Computed values

Sc3Al2GaN6 (Pmm2) | r2SCAN | average volume per atom 10.1 A^3/atom
Hg3Zn5S8 (Pm) | LDA | lattice parameter a 6.774 angstrom | unit-cell parameter b 3.856 angstrom | c lattice constant 12.73 angstrom | mass density 5.919 g/cm3 | mean nearest-neighbour (NN) spacing 2.335 angstrom | angle β between the conventional lattice vectors a and c 90.15 degrees
body-centered cubic Nb | GFN1-xTB (tight binding) | average volume per atom 19.1 A^3/atom [measured: volume 18.56 Å³/atom (diffraction)]
ScGe2NbO8 (I-4), +2% uniaxial strain along [001], other dimensions held | PBEsol (remark: doubtful) | mh* (harmonic average over directions) 1.496 m_0
pyrolusite (MnO2) | vdW-DF (remark: not the ground state) | net spin moment 1.00 Bohr magnetons per atom
TiSn2S6 (P-3m1) | PET-OMat-S+D3(BJ) (machine-learned potential) (remark: without LO-TO splitting) | highest Γ-point phonon frequency 371 1/cm
Zn2SSe (P-4m2) | PET-OMAD-S (machine-learned potential) | total energy with respect to the P63mc structure -4.79 meV/atom
BePbSSe (P3m1) | r2SCAN+rVV10 | calculated energy band gap 0.59 eV